Calculated properties

At the HSE12 level, Sn<sub>2</sub>Mg<sub>4</sub>BaSi [P4/mmm] (in the BaMg<sub>4</sub>Ge<sub>2</sub>Si lattice) shows a calculated band-gap energy of 0.00 eV.
According to DFT-HSE06, Cs<sub>2</sub>TeS<sub>2</sub> [Cmc2<sub>1</sub>] has a calculated density of 3.997 g/cc, a mean nearest-neighbour distance of 2.876 Å, a lattice parameter a of 7.982 Å, a lattice parameter b of 11.41 Å, a lattice parameter c of 8.346 Å and a ⟨d⟩ from the Cs site to its 9 NNs of 3.788 Å. Experiment gives Cs2TeS2 (Cmc21) a = 7.834, b = 11.267, c = 8.23 Å (on the paper's own axes).
At the DFT-PBEsol level, ordered In<sub>0.75</sub>Ga<sub>0.25</sub>P<sub>0.5</sub>Sb<sub>0.5</sub> [Cm] (2 GPa) shows a lowest optical phonon frequency at Γ (imaginary shown as negative) of 27.53 cm^-1.
At the DFT-r2SCAN level, In<sub>6</sub>P<sub>3</sub>As<sub>2</sub>Sb [P-4m2] shows a ΔH<sub>f</sub> of -0.33 eV per atom.
According to PET-OMAD-S (machine-learned potential), perovskite KZnF3 [Pm-3m] (+3% biaxial strain in the (001) plane) has a volume of 13.8 Å^3/atom. When unstrained KZnF3 (Pm-3m) is measured, the volume is 13.29 Å³/atom (diffraction).
At the DFT-HSE06 level, ordered Ga<sub>0.2</sub>Al<sub>0.8</sub>P<sub>0.8</sub>As<sub>0.2</sub> [R3m] (remark: doubtful: it includes the strain energy of another functional's geometry) shows a ΔH<sub>f</sub> of -0.67 eV per atom.
At the DFT-HSE06 level, V5Pb [Cmmm] shows a N(E) within ~0.2 eV of E<sub>F</sub> of 0.556 states/eV per atom.
At the DFT-r2SCAN level, ZnRu<sub>4</sub>La<sub>2</sub>Ge<sub>3</sub> [P-4m2] shows a lattice parameter a of 4.353 Å, a lattice parameter c of 9.809 Å, a calculated density of 8.625 g/cc and a mean nearest-neighbour distance of 2.629 Å.
At the PET-OMat-S (machine-learned potential) level, ordered Mg<sub>0.6</sub>Zn<sub>0.4</sub>O [Immm] (2 GPa) shows a mean κ<sub>lat</sub> (T = 300 K) of 9.492 W/(m·K) and an orientation-averaged phonon thermal conductivity at 300 K for isotopically pure material of 9.664 W/(m·K).
At the DFT-r2SCAN level, CdZnHgSe<sub>3</sub> [Cc] (uniaxial [010] strain of +2%) (remark: without LO-TO splitting) shows a highest Γ-point phonon frequency of 204 cm^-1.
At the CHGNet 0.3.0 (machine-learned potential) level, Zn<sub>6</sub>Au<sub>2</sub>CuNb<sub>3</sub> [Cmmm] (uniaxial [010] strain of -1.2%) shows a volume of 15.7 Å^3/atom.
At the DFT-r2SCAN level, PtCs<sub>2</sub>I<sub>2</sub>Br<sub>2</sub> [Pmm2] shows a ΔH<sub>f</sub> of -1.35 eV per atom.